PBE+D3(BJ) gives the (110) surface of GeSiO4 (C2221) (5.1 Å film) an ionization energy of 8.41 eV.
vdW-DF-cx predicts that zirconia(100) surface (P4₂/nmc) (film 5.4 angstroms in thickness) has an ionization energy of 5.06 eV.
HSE06@PBE gives a (001)-oriented surface of stishovite (silica) (film 4.0 angstroms in thickness) an ionization energy of 8.30 eV. In the lab, SiO2 (amorphous) shows an ionisation energy of 9.4 eV.
r2SCAN+rVV10 predicts that a 2D form of monoclinic indium monoselenide (C2/m) (layer count 3) has an ionization energy of 5.74 eV.
PBE gives the (0001) surface of Li3Bi (P63/mmc) (12.8 Å film) an ionization energy of 3.03 eV. In experiments on Li3Bi (Fm-3m), the ionisation energy is 3.6 eV (photoemissive threshold).
vdW-DF-cx predicts that a 2D form of GeTiO₃ (R3̄) (layer count 2) has an ionization energy of 5.51 eV.
PBE predicts that the (110) surface of ZrPtSi (F-43m) (10.7 Å film) has an ionization energy of 3.83 eV.
HSE06@PBE predicts that the (10-10) surface of wurtzite ZnO (P63mc) (5.6 Å film) has an ionization energy of 7.36 eV. Experimentally, it has an ionisation energy of 8 eV ((10-10) face).
PBEsol predicts that a (010)-oriented surface of magnesium tin oxide (MgSnO₂) (P2₁/m) (film 5.3 angstroms in thickness) has an ionization energy of 4.52 eV.
PBEsol predicts that In₂CS(112̄0) surface (P3m1) (film 7.6 angstroms in thickness) has an ionization energy of 4.98 eV.
PBEsol predicts that copper diphosphide(001) surface (P2₁/c) (film 13.7 angstroms in thickness) has an ionization energy of 5.29 eV.
PBE gives rock-salt rubidium chloride(001) surface (film 6.5 angstroms in thickness) an ionization energy of 5.96 eV.